Calculated properties

When TaV2MoO6 (space group R3) (at 2.5 GPa) is calculated with PBEsol (remark: doubtful: it relaxed to a cell whose proportions differ from the given one's by over 8%), the maximum local spin moment is 1.514 μB.
We ran optB86b-vdW on monoclinic CrNaS4Ti (space group Cm) (at 2.5 gigapascals) and found that its maximum local spin moment is 2.610 μB.
When triclinic C2CuN2Se2 (space group P-1) (using the CuC2N2S2 cell parameters) is calculated with HSE06+D3(BJ), the maximum local spin moment is 0.594 μB.
We ran HISS on orthorhombic GeMn2Se4 (space group Cmmm) (remark: not the ground state) and found that its maximum local spin moment is 4.598 μB.
When orthorhombic Br5ClK2V2 (space group Amm2) is calculated with PBEsol (remark: not the ground state), the maximum local spin moment is 2.514 μB.
When tetragonal F4Tl2V (space group I4/mmm) ((001)-plane biaxial strain: +2.4%, cell clamped out of plane) is calculated with AM05+U, the maximum local spin moment is 2.711 μB.
We ran HSE03 on triclinic CuO3Se (space group P-1) (at 4 gigapascals) (remark: not the ground state) and found that its maximum local spin moment is 0.750 μB. As measured, CuO3Se (monoclinic, P21/c) at ambient pressure has an ordered moment of 0.46 μB (for Cu, 1.5 K, neutron diffraction).
When alpha-O is calculated with r2SCAN+D3(BJ), the maximum local spin moment is 0.660 μB.